Calculated properties

Q: What does HSE06 give for Tm2TeS2 [Immm] (remark: 4f levels left out)?
A: The theoretical minimum direct band gap is 2.83 eV.

Task: estimate the r²SCAN result for WS2 doped to 10^17 cm⁻³ with niobium and grown at 900 °C with the anion chemical potential a fraction 0 of the way from the anion-poor to the anion-rich limit (remark: in holes, at the solubility limit).
Answer: log10 of the doping limit per cubic centimeter 20.15

Task: estimate the r2SCAN result for Dy2MgPd2 [P4/mbm].
Answer: ΔH_f -0.8 eV per atom

Task: estimate the PBE result for SrAu2Ge2 [I4/mmm].
Answer: ΔH_f -0.5 eV per atom

Task: estimate the HSE06 result for RuSb2Te [P-1].
Answer: theoretical minimum direct band gap 0.58 eV
Experimentally, RuSb2Te (skutterudite, Im-3) has a band gap of 1.2 eV.

Q: What does r2SCAN give for Cu3AsS4 [Pmn2_1]?
A: The average volume per atom is 18 Å^3/atom.
In experiments on it, the volume is 18.27 Å³/atom (diffraction).

Q: What does r²SCAN+rVV10 give for Ba2InSbTe5 [Cmc21]?
A: The mass density is 5.82 g/cc, the formation energy ΔE_cp relative to the most competing phases is -12 meV atom⁻¹ and the energy of cohesion is 3.60 eV per atom.
In the lab, Ba2InSbTe5 (orthorhombic) shows a density of 6 g/cm³ (153 K, calculated from X-ray cell).

Q: What does r2SCAN give for monoclinic GaAlO3 [C2/m]?
A: The bulk modulus K is 193 GPa.

Task: estimate the r2SCAN result for ThRe2Si2C [P4/mmm].
Answer: average volume per atom 15 Å^3/atom

Q: What does r2SCAN give for Li2Nb8Rh7Pt2 [I4/mmm]?
A: The mass density is 10.53 g/cc, the formation energy ΔE_cp relative to the most competing phases is 39 meV atom⁻¹, the energy of cohesion is 5.96 eV per atom and the density of states at the Fermi energy is 0.73 per eV per atom.

Q: What does PBE give for CsPtSn4 [I4/mcm]?
A: The mass density is 6.64 g/cc, the formation energy ΔE_cp relative to the most competing phases is 27 meV atom⁻¹, the energy of cohesion is 3.48 eV per atom and the density of states at the Fermi energy is 0.56 per eV per atom.

Task: estimate the HSE06, with the vacuum from r²SCAN+rVV10 result for the (102) surface plane of ScAlAs2 [I-42d].
Answer: ionization energy (HSE06) 5.74 eV and electron affinity χ of the lowest-energy surface calculated with HSE06 3.82 eV

Q: What does r²SCAN+rVV10 give for rock-salt LaSb [Fm-3m]?
A: The mass density is 6.21 g/cc, the formation energy ΔE_cp relative to the most competing phases is -270 meV atom⁻¹, the energy of cohesion is 5.03 eV per atom and the density of states at the Fermi energy is 0.07 per eV per atom.
As measured, it has a cohesive energy of 913 kJ/mol (heats of formation).

Q: What does r²SCAN+rVV10 give for the (10-10) surface plane of Ra3ScPo2S3 [P6_3/mcm]?
A: The WF is 1.8 eV.

Q: What does r²SCAN give for GaSb, doped with 10^18.1 cm⁻³ Be, grown at 520 °C with anion share 0.5 (remark: an upper limit)?
A: The log10 of the number of compensating elementary charges per cm³ is 12.

Q: What does HSE (33% exact exchange) with charged-cell correction give for Ga2O3, doped with 10^15.4 cm⁻³ Mg, grown at 1050 °C with anion share 0.72 and 10^0 bar of hydrogen, annealed at 1050 °C (remark: hydrogen from H2 or its compound with the anion, whichever gives it the lower chemical potential)?
A: The acceptor transition level relative to the VBM is 1.25 eV.